| Formula | Space group | System | experiment | Functional | Result |
|---|---|---|---|---|---|
| Cd₃In | Pm3̄m, #221 | - | - | PBE | single-crystal elastic constant C44 1.81 GPa; ν_VRH 0.444; polycrystalline P-wave velocity 2.351 km s⁻¹; v_t (polycrystal) 0.745 km s⁻¹; Debye characteristic temperature from elastic data 87.64 K |
| copper indium oxide | P3m1, #156 | -2.25% equibiaxial strain in (0001) | unstrained CuInO2 (R-3m): volume 13.60 Å³/atom (diffraction) | MACE-MPA-0 (machine-learned potential) | cell volume per atom 14.2 Å³/atom |